Computed values

## MnRhNiAl (F-43m)
GGA-PBEsol results
remark: without LO-TO splitting
ω_max(Γ): 312 cm-1

## Cd4HgS3Te2 (Cm), (010)-oriented surface, 6.5 Å thin film
HSE results
average distance from each atom to its closest neighbor: 2.555 Å
height difference between the highest and lowest nuclei in the film: 5.063 Å
shortest interatomic distance: 2.467 Å

## Hf6Zr2N (Fm-3m)
r2SCAN+SOC results
density of electronic states g(E) within roughly 0.2 eV on either side of the Fermi level: 1.006 states/eV per atom

## Hf2MoPd (Fm-3m), neutral Pd vacancy, 32-atom cell
r²SCAN results
average nearest-neighbor outward relaxation at the defect site: -0.064 Å
largest host-atom relaxation distance: 0.064 Å

## PdNiSn (P-62m), (10-10) surface, 6.1 Å film
r²SCAN results
E_surf: 1.45 J/m^2

## Ba2Ag (I4/mmm)
HSE results
density of electronic states g(E) within roughly 0.2 eV on either side of the Fermi level: 0.862 states/eV per atom
average Fermi velocity: 4.413 10⁵ m/s

## ScZrSnC (P-6m2), (11-20)-oriented surface, 8.3 Å thin film
GGA-PBEsol results
density of electronic states g(E) within roughly 0.2 eV on either side of the Fermi level: 0.651 states/eV per atom

## ZrGeO4 (I41/amd)
LDA results
average volume per atom: 11.5 Å^3/atom
experimental value: ZrGeO4 (I41/a): volume 10.41 Å³/atom (diffraction)

## Pd6Zn2B, (111) surface slab, roughly 9 angstroms thick, using the ordered phase's crystallographic axes, outermost palladium atoms replaced by platinum
HSE results
remark: doubtful
E_vac − EF: 5.42 eV

## Pb2SSe (Pm), Te dopant on a S site (TeS) (site 1 of 3), 1 in every 12 substituted
mBEEF results
remark: doubtful: it includes the strain energy of another functional's geometry
energy of substitution: 0.28 eV

## TaTi3P4 (C2)
RPA@PBEsol results
remark: doubtful: it includes the strain energy of another functional's geometry
formation enthalpy: -1.03 eV atom⁻¹

## Cs2CdS2 (Ibam), neutral interstitial S (S_i), 50-atom supercell
LDA results
calculated width of the largest electronic gap close to EF: 1.845 eV
calculated energy separation between the highest filled and lowest empty states: 1.845 eV

## UAsS (P4/nmm), (100)-oriented surface, 3.8 Å thin film
LDA results
remark: doubtful: it includes the strain energy of another functional's geometry
E_surf: 1.25 J/m^2

## A15 Nb3Ir
r2SCAN+D3(BJ)-ATM+SOC results
density of electronic states g(E) within roughly 0.4 eV on either side of the Fermi level: 0.682 states/eV per atom

## CaPdGe (P2_1/c), (010)-oriented surface, 5.7 Å thin film
PET-MAD-S 1.6 (machine-learned potential) results
E_surf: 1.10 J/m^2

## SrV3O8 (C2/m), (100)-oriented surface, 4.3 Å thin film
HSE results
remark: doubtful: differences from other cells or methods may come from unequal k-meshes, smearings or other settings
conduction band minimum below the vacuum level: 5.34 eV